According to vdW-DF3-opt2, AlBr3 (P21/c) has a unit cell dimension a of 7.417 Å, a lattice parameter b of 6.848 Å, a lattice parameter c of 9.991 Å and an angle between the a and c axes of 96.65 degrees.
At the LAK level, RbCuZrS₃ (Cmcm, orthorhombic) shows a unit cell dimension a of 3.816 Å, a lattice parameter b of 14.694 Å and a lattice parameter c of 9.942 Å. Measurements on RbCuZrS3 (Cmcm) find a = 3.76 Å (single crystal, 293 K, single-crystal X-ray diffraction, on the paper's own axes).
According to PBE0, K₃Cr₂P₃S₁₂ (P2₁/c, monoclinic) (using the r2SCAN-rVV10 relaxed structure) has a calculated energy band gap of 3.84 eV.
According to HSE06, (NH4)6Sb4(SO4)3F12 (P3) (on the HSE06+D3 structure) has a high-frequency dielectric constant of 2.44.